compound	symmetry	case	experimental value	theory	result
Sr3CaSe8	P2	+1.6% uniaxial strain along [001]	-	optB88-vdW	computed smallest direct gap 0.650 eV
rhombohedral Mg4SnSe2Te3	R3m	-	-	hybrid DFT (HSE06)	computed smallest direct gap 1.563 eV; hole mass (harmonic mean over directions) 0.449 m_e
InAl3AsSb3	Cm	-	-	r2SCAN+D4	computed smallest direct gap 0.781 eV
trigonal ordered Rb0.5Na0.5ZnP	P-3m1	-	-	hybrid DFT (HSE06)	computed smallest direct gap 1.659 eV
rhombohedral NaLi2BiBr6	R-3	-	-	hybrid DFT (HSE06)	computed smallest direct gap 4.335 eV
cubic ordered Mg0.5Zn0.5RbF3	Fm-3m	-	-	hybrid DFT (HSE06)	computed smallest direct gap 8.045 eV
tetragonal Al2CO	I-42d	-	-	DFT (r2SCAN)	computed smallest direct gap 2.743 eV
RbPbSbCl6	P312	-	-	hybrid DFT (HSE06)	computed smallest direct gap 3.844 eV
HfRhBi	F-43m	-	-	hybrid DFT (HSE06)	computed smallest direct gap 0.756 eV
trigonal Al3As2Sb	P3m1	-	-	hybrid DFT (HSE06)	computed smallest direct gap 1.433 eV; hole mass (harmonic mean over directions) 0.250 m_e
orthorhombic ZrMo2O8	-	+2% uniaxial strain parallel to [010]	-	Hartree-Fock	computed smallest direct gap 13.21 eV
KNbO3	P4mm	+1% uniaxial strain along [001]	-	hybrid DFT (HSE06)	computed smallest direct gap 3.935 eV
hexagonal CsZnAs	P63/mmc	-	-	r2SCANh	computed smallest direct gap 1.244 eV
rhombohedral Zr3S5Se	R3	-	-	hybrid DFT (HSE06)	computed smallest direct gap 2.107 eV
orthorhombic GaAl2N3	Imm2	-	GaAl2N3 (alloy, P63mc): band gap 4.87 eV (film, optical transmittance and reflectance)	revM06	computed smallest direct gap 6.432 eV
pyrite-type PdN2	-	-	-	HSE12	computed smallest direct gap 0.620 eV
tetragonal ordered ZnSn0.5Si0.5N2	I-4	biaxial ε_∥ = +2%, (001) plane	-	r2SCAN+D3(BJ)	computed smallest direct gap 1.988 eV
monoclinic BaSe2S	Cc	-	-	DD-PBE0+SOC	computed smallest direct gap 2.782 eV
rhombohedral ordered Ge0.75Sn0.25Te	R-3m	-	-	optB86b-vdW	computed smallest direct gap 0.246 eV
trigonal ordered Mg0.25Cd0.75Se0.25Te0.75	P3m1	+0.75% uniaxial strain parallel to [11-20]	-	rMS-RPBEl	computed smallest direct gap 0.848 eV
trigonal Cs2KAt3	P-3m1	-	-	hybrid DFT (HSE06)	computed smallest direct gap 3.949 eV
hexagonal Al5C3N	P63mc	biaxial ε_∥ = +2%, (0001) plane	-	DFT-PBEsol	computed smallest direct gap 1.459 eV
orthorhombic Sn3ZnO4	Amm2	-	-	HSE06+D3	computed smallest direct gap 2.768 eV
orthorhombic Mg2GeO4	Cmc21	-	Mg2GeO4 (spinel, Fd-3m): optical gap 5.1 eV (film, spectroscopic ellipsometry)	hybrid DFT (HSE06)	computed smallest direct gap 5.399 eV
trigonal YGa4ScN6	P3m1	-	-	LDA (VWN)	computed smallest direct gap 1.931 eV
tetragonal ordered Sn0.125Si0.875	P-4m2	+1% equibiaxial strain in (001), other strain components zero	-	HSE12s	computed smallest direct gap 0.863 eV
CuNCO	P21/m	-	-	rev-vdW-DF2	computed smallest direct gap 2.921 eV
wurtzite LiF	P63mc	-	LiF (Fm-3m): band gap 14.4 eV	TASK	computed smallest direct gap 11.40 eV
K5AuI4	C2/m	-	-	GW (G0W0 from HSE06)	computed smallest direct gap 5.739 eV
tetragonal AgMgAsS4	I-4	-	-	GW (G0W0 from r2SCAN)	computed smallest direct gap 3.325 eV
TiGeO4	Cmmm	at 10 GPa	-	hybrid DFT (HSE06)	computed smallest direct gap 2.970 eV
tetragonal Al5P2AsBi2	I-4m2	cell parameters taken from Al5P2AsSb2	-	evGW0@r2SCAN	computed smallest direct gap 1.048 eV